First-principles data

Compound & Space group & System & measured & Method & Calculated Eg [eV] \\
\hline
TaNb2N3 & Amm2 & [100] axis strained by +2%, remaining dimensions unchanged & - & DFT (PBEsol) & 0.00 \\
cubic perovskite KSnI3 & Pm-3m & - & - & PBE0 & 1.15 \\
WSnSeTe3 & P3m1 & - & - & vdW-DF & 0.00 \\
cubic perovskite barium lithium fluoride & - & - & optical gap 10.08 eV (single crystal, VUV absorption edge) & PBE0@PBE & 9.68 \\